With GGA-PBEsol, we obtain for the (001) surface of La4Y4Sc [I4/mmm] (10.1 Å film) a density of states within about 0.2 eV of the Fermi energy of 1.839 states/eV per atom.
Calculations on rhombohedral Pt3Ni5 [No. 160] with MACE-MPA-0 (machine-learned potential) yield an elastic constant C44 of 65.96 GPa, a Poisson's ratio (Hill) of 0.337, a longitudinal sound velocity v_l (polycrystalline) of 4.851 km s⁻¹, a speed of sound (shear waves, polycrystal) of 2.408 km s⁻¹ and a Debye temperature (elastic) of 341.6 K.
Calculations on the (110) monoclinic Na3BiO4 surface [No. 13] (d_slab = 8.5 Å) with r²SCAN (remark: doubtful: the gap is so narrow that the bands may be crossed or inverted) yield a calculated lowest direct bandgap of 0.043 eV. Experimentally, bulk Na3BiO4 (monoclinic, P2/c) has a band gap of 2.61 eV (powder).
Calculations on the (0001) rhombohedral ScPt2Zn2Ga2 surface [No. 166] (d_slab = 6.9 Å) with LDA (VWN) yield a density of states within about 0.2 eV of the Fermi energy of 0.529 states/eV per atom.
Calculations on a (10-10)-oriented film of Mg2Eu (around 11 angstroms thick, outermost europium swapped out for calcium) with r²SCAN yield an E_vac − E_F of 3.1 eV.
With rMS-RPBEl, we obtain for a substitutional copper impurity at the osmium site (Cu_Os) in cubic OsSi [No. 221] (site fraction 1/16) a density of states within about 0.4 eV of the Fermi energy of 0.210 states/eV per atom.
With DFT-LDA, we obtain for the (100) surface of CaYAgS3 [P21/m] (7.3 Å film) (remark: doubtful: it includes the strain energy of another functional's geometry) a surface energy of 1.1 J m-2.
With MACE-MPA-0 (machine-learned potential), we obtain for RhNiSiGe3 [Cm] a RhNiSi4–RhNiGe4 mixing energy (R-3m endmembers as reference) of 16.92 meV atom⁻¹.